DFT (r2SCAN) run on TaMn4Fe3 (P-3m1) (remark: the magnetic order is undecided) finished: maximum local moment m_max = 3.60 Bohr magnetons, volume magnetization μ_0M = 0.00 T, magnitude of the spin polarisation P at the Fermi energy = 0.0 %, energy advantage of parallel spin alignment over the best alternative arrangement = -111 meV per magnetic atom
hybrid DFT (HSE06) run on GaAl3O6 (R3) finished: theoretical band-gap energy = 6.8 eV; vs expt.: GaAl3O6 (alloy, R-3c): band gap 7.88 eV (film, XPS energy-loss onset)
r2SCAN+U run on CaCoO3 (P2_1/c) finished: D_calc = 4.57 g cm⁻³, E_hull (compound itself excluded from the hull) = 105 meV/atom
DFT (r2SCAN) run on Ag2AsCl5 (P-1) finished: D_calc = 3.71 g cm⁻³, cohesive energy per atom = 2.57 eV atom⁻¹
DFT (r2SCAN) run on SrZnSbAs (Pnma) finished: volume = 25 Å3/atom
DFT (r2SCAN) run on Pr3RuI3 (P2_1/m) finished: volume = 36 Å3/atom
hybrid DFT (HSE06) run on Sr2ScOsO6 (C2/m) finished: theoretical band-gap energy = 1.8 eV
DFT (r2SCAN) run on Cs2SrSn4 (C2/m) finished: formation energy from the elements = -0.5 eV atom⁻¹